Simulation summary

## TiS$_3$ (titanium trisulfide) in No. 11
DSH results
theoretical largest E$_g$ near the Fermi energy: 1.236 eV
theoretical occupied-unoccupied gap: 1.236 eV
expt.: band gap 0.9 eV (77 K, photocurrent spectroscopy)

## Li2NiO2 in P-3m1
PBEsol+DMFT results
theoretical band-gap energy: 6.0 eV